Compound; Space group; System; Theory; Remark; Result; expt.
CuNi4AlSe8; F-43m; -; LDA; -; density of states within about 0.4 eV of the Fermi energy 0.629 states/eV per atom; -
LaYO3; C2/m; -2% biaxial strain parallel to (001); r2SCAN; -; "lattice constant a 13.30 Å; b-axis length 3.759 Å; length of lattice vector c 6.625 Å; crystal density 6.273 g/cm^3; mean nearest-neighbour distance 2.290 Å; shortest center-to-vertex distance in the O coordination polyhedron 2.162 Å"; -
MnCo7; P4/mmm; -; PBE; -; "lattice constant a 5.690 Å; length of lattice vector c 2.790 Å; crystal density 8.593 g/cm^3; mean nearest-neighbour distance 2.443 Å; shortest center-to-vertex distance in the Co coordination polyhedron 2.438 Å; longest Co bond length in the first coordination shell 2.458 Å"; -
ScTaO4; P-4m2; -; PBE; -; average volume per atom 10.8 Å³/atom; -
ordered Sc0.5Ga0.5N; P3m1; -; HSEsol; -; calculated smallest direct gap 3.492 eV; -
CrFeV2O8; C2/m; -; r2SCAN; -; magnetic moment 0.17 Bohr magnetons per atom; -
MnS; Fm-3m; -; PBE; not the ground state; magnetic moment 2.09 Bohr magnetons per atom; -
Ga6AlN7; C2/m; -0.5% biaxial strain parallel to (100); r2SCAN; doubtful; harmonic average of the effective mass of holes over crystal directions 0.713 mₑ; -
CsMnCl3; R3m; -; PBEsol; -; E_form -1.55 eV/atom; CsMnCl3 (CsMnCl3-I, rhombohedral, R-3m): formation enthalpy -228.8 kcal/mol (298 K, solution calorimetry)
CoIrNi2Si8; R-3m; +1% axial strain in the [0001] direction; PBEsol; -; "lattice constant a 3.828 Å; length of lattice vector c 38.20 Å; crystal density 6.096 g/cm^3; mean nearest-neighbour distance 2.325 Å; shortest center-to-vertex distance in the Ni coordination polyhedron 2.327 Å; longest Ni bond length in the first coordination shell 2.363 Å"; -
BaBe3O4; P-62c; -; revPBE; -; E_form -2.57 eV/atom; -
Cs2KFe2O4; Cc; -; r2SCAN; -; maximum local spin moment 3.940 Bohr magnetons; -
Pt2LiIn; P4/mmm; -; r2SCAN; -; "density of states within about 0.2 eV of the Fermi energy 0.289 states/eV per atom; average electron speed at the Fermi level 8.595 10⁵ m/s"; -
HfV4S5Se5; P3m1; at 4 GPa; PBE+D3(BJ); -; average volume per atom 17.1 Å³/atom; -
TiV2; Fd-3m; +1.5% uniaxial strain along [111]; WC; -; density of states within about 0.2 eV of the Fermi energy 2.667 states/eV per atom; -
LaYAl2O6; R32; -; AM05; doubtful: it includes the strain energy of another functional's geometry; E_form -3.36 eV/atom; -
Ge4TeSe3; R3m; at 2 GPa; PBEsol; -; minimum optical phonon frequency ω_min at the Γ point (imaginary modes negative) 47.35 1/cm; -
K3TaNb2O9; Cmmm; -1% axial strain in the [010] direction; PBEsol; doubtful; harmonic average of the effective mass of holes over crystal directions 1.434 mₑ; -
Sr2HfTiO6; Amm2; -; r2SCAN; -; electron effective mass 2.42 mₑ; -
zinc-blende GaAs; F-43m; +2% biaxial strain parallel to (110); TASK; -; calculated bandgap 1.19 eV; unstrained GaAs (F-43m): band gap 1.35 eV (direct)
Al4PN3; P-43m; -; PET-OMAD-S (machine-learned potential); -; bulk modulus 157 GPa; -
MgIn3; P4/mmm; started as P4/mmm; PBE+D3(BJ); doubtful; average electron speed at the Fermi level 9.383 10⁵ m/s; -
InGaS3; C2/m; +1% biaxial strain in the (001) plane; rev-vdW-DF2; -; electron effective mass 0.11 mₑ; -
ordered GaAs0.25P0.75; P-43m; +2.4% axial strain in the [110] direction; LDA; -; calculated bandgap 0.84 eV; GaAs0.25P0.75 (alloy, F-43m): band gap 2.12 eV (300 K, indirect, single-crystal epitaxial film, optical measurement)
Ga8SnGeO16; P-1; -1% biaxial strain parallel to (010); SCAN; -; electron effective mass 0.27 mₑ; -
Ca2Mn2N; P4/mmm; -1% biaxial strain parallel to (001); PBE; doubtful: differences from other cells or methods may come from unequal k-meshes, smearings or other settings; maximum local spin moment 3.239 Bohr magnetons; -
ZnSiN2; R3m; -; revPBE; -; electron effective mass 0.23 mₑ; -
SnGeSi2O8; Amm2; -; rigid-ion Morse (force field); -; average volume per atom 9.6 Å³/atom; -
RbTlTe2; P63/mmc; on the lattice of RbBiTe2; PBE; doubtful; density of states within about 0.2 eV of the Fermi energy 0.244 states/eV per atom; -
Pb2NbRuO6; P4/mmm; -; PBE; -; bulk modulus 173 GPa; -
Ni3Pt; P-6m2; -; SCAN; -; magnetic moment 0.71 Bohr magnetons per atom; Ni0.75Pt0.25 (alloy): saturation moment per atom 0.44 μB
fluorite-type SnO2; -; -; PBEsol; -; average volume per atom 11.0 Å³/atom; SnO2 (P42/mnm): volume 11.92 Å³/atom (diffraction)